DFT results

Q: What does DFT (PBEsol) give for a 2D slab of ordered In0.5Ga0.5S0.5Se0.5?
A: The in-plane ⟨Y2D⟩ is 63.74 N/m.

Q: What does DFT-LDA give for trigonal AgCuAl in P3m1, trigonal?
A: The average band velocity magnitude at EF is 9.362 10⁵ m/s.

Task: estimate the DFT (PBEsol) result for BaSrTi2O6 in Fm-3m.
Answer: VRH shear modulus G 117.0 GPa, VRH Young's modulus 288.9 GPa, stiffness matrix element C11 329.9 GPa, stiffness matrix element C12 107.7 GPa and stiffness matrix element C44 121.0 GPa

Q: What does r2SCAN+rVV10 give for trigonal Se in P3221 (-1.2% biaxial strain in the (0001) plane)?
A: The computed Eg (direct) is 1.090 eV.
Measurements on unstrained Se (P3221) find a smallest direct gap of 1.95 eV (at an unstated temperature).

Q: What does DFT (PBE) give for TaNb2VO10 in Pm?
A: The unit-cell edge length a is 3.995 Å, the lattice parameter b is 3.793 Å, the lattice parameter c is 12.76 Å, the density is 4.963 g/cm3, the mean nearest-neighbour (NN) spacing is 1.831 Å and the β angle of the conventional unit cell is 90.04 deg.

Q: What does DFT (PBE) give for rhombohedral CrAl3O6 in R3, rhombohedral (at 1.5 GPa)?
A: The largest local magnetic moment (spin contribution) is 2.382 μ_B.

Q: What does DFT (PBE) give for rhombohedral GaAlO3 in R3c, rhombohedral (+1.5% biaxial strain in the (0001) plane, other dimensions held)?
A: The computed Eg (direct) is 3.734 eV.
As measured, GaAlO3 (alloy, R-3c) has a band gap of 6.45 eV (film, XPS energy-loss onset).

Q: What does PBE+D3(BJ) give for orthorhombic ZnSnO2 in Imma, orthorhombic?
A: The electron band mass is 0.24 m0.

Task: estimate the DFT (PBE) result for GdScO3 in Pnma (+3% uniaxial strain along [100]).
Answer: unit-cell edge length a 5.957 Å, lattice parameter b 7.933 Å, lattice parameter c 5.475 Å, density 6.423 g/cm3, mean nearest-neighbour (NN) spacing 2.145 Å and shortest Sc–neighbor distance in the first coordination shell 2.113 Å
Measurements on GdScO3 (orthorhombic perovskite, Pnma) find a = 5.745, b = 7.931, c = 5.481 Å (Pnma setting, powder X-ray diffraction, on the paper's own axes). Measurements on unstrained GdScO3 (perovskite, Pnma) find a density of 6.638 g/cm³ (from unit-cell volume).

Task: estimate the DFT (PBE) result for InBN2 in P3m1.
Answer: atomic volume 11 Å³ per atom

Task: estimate the DFT (PBEsol) result for monoclinic Ge5Si7 in Cm, monoclinic.
Answer: orientationally averaged effective hole mass (harmonic average) 0.164 m0

Task: estimate the DFT (PBEsol) result for tetragonal CoCuAl in I4mm, tetragonal.
Answer: ρλ perpendicular to the c-axis 12.29 10⁻¹⁶ Ω m², c-axis resistivity–mean free path product 11.01 10⁻¹⁶ Ω m², ν_VRH 0.300, polycrystalline longitudinal sound velocity 6.253 km s⁻¹, polycrystalline transverse sound velocity 3.341 km s⁻¹ and Debye temperature from elastic constants 491.8 K

Task: estimate the PET-OMAD-S (machine-learned potential) result for hexagonal ScTi6V in P-6m2, hexagonal.
Answer: K0 104 GPa

Task: estimate the DFT (PBEsol) result for FeSi-type RuSi in P213, cubic (+3% biaxial strain in the (001) plane).
Answer: computed electronic band gap 0.0 eV
Experimentally, unstrained RuSi (P213) has a band gap of 0.31 eV (activated resistivity).

Q: What does r2SCAN+D3(BJ) give for fcc In?
A: The atomic volume is 25 Å³ per atom.
As measured, In (I4/mmm) has a volume of 26.14 Å³/atom (diffraction).

Q: What does DFT (PBEsol) give for Ta4BC in I422 (+2.25% shear strain between [001] and [100])?
A: The density of states N(E) averaged over approximately EF ± 0.2 eV is 0.492 states/eV per atom, the energy difference ΔE with respect to the unstrained lattice is 3.492 meV per atom and the shear stress σs is 3.754 GPa.

Q: What does DFT (PBE) give for orthorhombic PbZrO3 in Amm2, orthorhombic (-1% biaxial strain in the (001) plane)?
A: The orientationally averaged effective hole mass (harmonic average) is 0.611 m0, the energy difference ΔE with respect to the unstrained lattice is 2.562 meV per atom and the mean biaxial stress (tension positive) is -2.553 GPa.

Task: estimate the DFT (PBE) result for YVO2Se2 in P-4m2 (at 3 GPa).
Answer: density of states N(E) averaged over approximately EF ± 0.2 eV 0.678 states/eV per atom

Q: What does PBE+D3(BJ) give for monoclinic Sb2S3 in C2/m, monoclinic?
A: The computed electronic band gap is 0.8 eV.
In experiments on Sb2S3 (Pnma), the band gap is 1.62 eV.

Q: What does MACE-MPA-0 (machine-learned potential) give for Ta3SbO10 in Pm (-1.6% uniaxial strain along [100])?
A: The atomic volume is 17 Å³ per atom.

Q: What does DFT (PBEsol) give for CoNi6Cu in P4/mmm (+1.6% uniaxial strain along [001], other dimensions held) (remark: doubtful)?
A: The stress along the uniaxial loading direction (positive for tension) is 4.767 GPa.

Q: What does DFT (PBE) give for trigonal ordered In0.375Ga0.375Al0.25As in P3m1, trigonal (+2.4% biaxial strain in the (0001) plane, other dimensions held)?
A: The energy difference ΔE with respect to the unstrained lattice is 12.20 meV per atom and the mean biaxial stress (tension positive) is 3.045 GPa.

Q: What does DFT (PBE) give for tetragonal K2AuAlI6 in P4/mmm, tetragonal (at 2 GPa)?
A: The volume strain εV is -7.816 %.

Q: What does GW (G0W0@PBE) give for hexagonal InGaO3 in P63/mmc, hexagonal (+3% uniaxial strain along [0001])?
A: The computed electronic band gap is 2.8 eV.
In the lab, unstrained InGaO3 (β-Ga2O3 type, C2/m) shows a band gap of 3.3 eV (approximate).

Task: estimate the PET-MAD-S 1.6+D3(BJ) (machine-learned potential) result for ZrSn3S4Se4 in P3m1 (+2.4% biaxial strain in the (0001) plane, other dimensions held).
Answer: energy difference ΔE with respect to the unstrained lattice 12.97 meV per atom and mean biaxial stress (tension positive) 3.389 GPa

Q: What does LAK give for RuNbO4 in P21/c?
A: The largest local magnetic moment (spin contribution) is 0.853 μ_B.

Task: estimate the DFT (PBE) result for orthorhombic ordered Hf0.5Zr0.5GeO4 in C222, orthorhombic (on the lattice of HfZrTi2O8) (remark: doubtful).
Answer: orientationally averaged effective hole mass (harmonic average) 4.634 m0

Task: estimate the rigid-ion Morse (force field) result for rhombohedral ScAlO3 in R32, rhombohedral (+1.2% uniaxial strain along [0001]).
Answer: atomic volume 10 Å³ per atom
Measurements on unstrained ScAlO3 (Pnma) find a volume of 9.30 Å³/atom (293 K, diffraction).

Q: What does rev-vdW-DF2 give for trigonal WReS3Se in P3m1, trigonal?
A: The total magnetic moment per atom is 0.0 Bohr magnetons per atom.

Q: What does DFT (PBE) give for rutile TiO2 in P42/mnm, tetragonal (-2.4% uniaxial strain along [001])?
A: The atomic volume is 11 Å³ per atom.
As measured, unstrained TiO2 (P42/mnm) has a volume of 10.39 Å³/atom (300 K, diffraction).

Task: estimate the HSE06@PBE result for CuPt-ordered Ga0.5Al0.5As in R3m, rhombohedral.
Answer: computed electronic band gap 1.3 eV

Task: estimate the DFT-LDA result for BaSrZr2O6 in P4/mmm.
Answer: heat of formation -3.9 eV/atom